First-principles data

Cu2Sr2GeSi in P4mm, no. 99
functional: DFT (r2SCAN)
resistivity at 300 K: 28.6 μΩ cm

Ta2AlB in P63/mmc
functional: DFT-PBEsol
resistivity at 300 K: 12.0 μΩ cm

ZnW3 in Pm-3n, no. 223
functional: DFT (r2SCAN)
resistivity at 300 K: 55.9 μΩ cm

Mo3V4Ta in P4/mmm, no. 123
functional: DFT (r2SCAN)
resistivity at 300 K: 14.7 μΩ cm

SnZr4C2As in P-6m2, no. 187
functional: DFT-PBEsol
resistivity at 300 K: 20.6 μΩ cm

NiMg in R-3m, no. 166
functional: DFT-PBEsol
resistivity at 300 K: 17.5 μΩ cm

AlAg6Zn in P-6m2, no. 187, in the MgAg6Al lattice
functional: DFT-PBEsol
resistivity at 300 K: 7.0 μΩ cm

AlMo2W in Ama2, no. 40
functional: DFT-PBEsol
resistivity at 300 K: 22.5 μΩ cm

Rh2Ru4MoW in Amm2, no. 38, in the WMoRu4Ag2 lattice
functional: DFT (r2SCAN)
resistivity at 300 K: 20.8 μΩ cm

Al3Mo2 in C2/m, no. 12
functional: DFT-PBEsol
resistivity at 300 K: 68.0 μΩ cm

Co2LaB2 in I4/mmm, no. 139, -3% (001) biaxial strain
functional: DFT-PBEsol
resistivity at 300 K: 19.1 μΩ cm
measured: unstrained Co2LaB2 (I4/mmm): resistivity = 70 μΩ cm (polycrystal, 300 K, DC four-probe)

NbWB2 in Pmc21
functional: DFT-PBEsol
resistivity at 300 K: 19.0 μΩ cm

PtGeSi in P4/nmm
functional: DFT-PBEsol
resistivity at 300 K: 20.5 μΩ cm

VHfC in Pmn21, no. 31
functional: DFT (r2SCAN)
resistivity at 300 K: 59.9 μΩ cm

Zr4CO3 in P2/m, no. 10
functional: DFT (r2SCAN)
resistivity at 300 K: 35.9 μΩ cm

ScHfRuCu in F-43m
functional: DFT-PBEsol
resistivity at 300 K: 16.7 μΩ cm

NiNbGe in I4/mmm, no. 139
functional: DFT-PBEsol
resistivity at 300 K: 36.6 μΩ cm

Mo7V in P4/mmm, no. 123
functional: DFT (r2SCAN)
resistivity at 300 K: 6.5 μΩ cm

CuNiRhTa in I-4m2, no. 119
functional: DFT (r2SCAN)
resistivity at 300 K: 11.9 μΩ cm

Ru2HfZr in P4/mmm, no. 123
functional: DFT-PBEsol
resistivity at 300 K: 6.5 μΩ cm

Au4Pd2La in I4/mmm, no. 139, in the SrPd2Au4 lattice
functional: DFT (r2SCAN)
resistivity at 300 K: 14.3 μΩ cm

V2W2CN in I-4m2, on the lattice of Ti2W2CN
functional: DFT-PBEsol
resistivity at 300 K: 68.4 μΩ cm

Nb3W2C5 in P-6m2, no. 187, in the W2Mo3C5 lattice
functional: DFT-PBEsol
resistivity at 300 K: 24.8 μΩ cm

GaSr2O4 in I4/mmm, no. 139
functional: DFT-PBEsol
remark: doubtful
resistivity at 300 K: 202.4 μΩ cm